Calculated properties

[DFT-PBEsol] Li4IrO4 (I4/m) (remark: not the ground state): elastic stiffness c44 = 31.36 GPa, largest single-site spin moment (m_max) = 1.376 μ_B, Hill-averaged Poisson ratio = 0.319, longitudinal wave velocity of the polycrystalline aggregate = 4.144 km s⁻¹, transverse elastic wave velocity in the polycrystal = 2.136 km s⁻¹, elastic-constant Debye temperature TD = 327.2 K
[DFT-HSE06] spinel cadmium gallate (Fd3̄m, cubic), at 4 GPa: theoretical minimum direct band gap = 3.647 eV, Voigt–Reuss–Hill shear modulus = 60.99 GPa, Hill-averaged Young's modulus = 165.8 GPa, elastic stiffness c11 = 238.4 GPa, elastic stiffness c12 = 174.7 GPa, elastic stiffness c44 = 94.09 GPa; vs experimental value: CdGa2O4 (Fd-3m) at ambient pressure: band gap = 3.5 eV (powder, diffuse reflectance)